Computed values

## Ag₂KAsO₄ (space group I-42m)
HSEsol results
mean atomic volume: 15.0 Å^3/atom
observed: volume 15.42 Å³/atom (293 K, diffraction)

## Ga₆La₄O₁₅ (space group Ima2)
DD-r²SCANH with spin-orbit coupling results
DD-r²SCANH direct–fundamental gap difference Eg,dir − Eg: 0.00 eV

## Zr₄HfC₅ (space group I4/mmm), element: C
r²SCAN, harmonic results
square root of the one-axis MSD of carbon atoms at 298 K calculated with the r²SCAN functional: 0.06 Å

## Ta₄Cu₂O₁₁ (space group C2/c)
r2SCAN results
crystallographic density Dx: 8.17 g/cc
decomposition energy (negative if stable): 36 meV per atom
atomisation energy per atom: 6.77 eV per atom

## alpha-GeTe (space group R3m)
r²SCAN+D4 results
mean atomic volume: 28.0 Å^3/atom
observed: GeTe (Fm-3m): volume 27.16 Å³/atom (diffraction)

## CdZnSeS (space group R3m)
r²SCAN+rVV10 results
net spin moment: 0.00 μB/atom

## enargite-type Cu₃PSe₄
r2SCAN results
net spin moment: 0.00 μB/atom

## chalcopyrite CuBSe₂
HSE06 results
formation energy: -0.24 eV per atom